DFT results

| crystal | symmetry | case | theory | volume [Å³ per atom] | measured |
|---|---|---|---|---|---|
| HgBr | No. 139 | +1.6% [100] uniaxial strain | MACE-MPA-0+D3(BJ) (machine-learned potential) | 31.7 | unstrained HgBr (I4/mmm): volume 30.00 Å³/atom (diffraction) |
| InGaScAlO6 | Cm | at 5 GPa | PET-MAD-S 1.6 (machine-learned potential) | 11.4 | - |
| SnAg2Cu | No. 225 | - | DFT-PBEsol | 17.0 | - |
| MoLaMgTlO6 | No. 216 | - | PET-OMat-S (machine-learned potential) | 12.9 | - |
| ordered Hf0.5Zr0.5Mo2N3 | No. 156 | (0001) in-plane biaxial strain of +0.8% | DFT-PBE | 10.9 | - |
| CdHgSTe | R3m | at 0.5 GPa | PBEsol+D3 | 27.9 | - |
| open-framework Si (Si24) | - | -3.6% [010] uniaxial strain | Tersoff (force field) | 21.7 | unstrained Si (Fd-3m): volume 20.02 Å³/atom (diffraction) |
| ordered Zr0.5Ti0.5Ge0.75Si1.25 | No. 5 | - | DFT-PBEsol | 15.7 | - |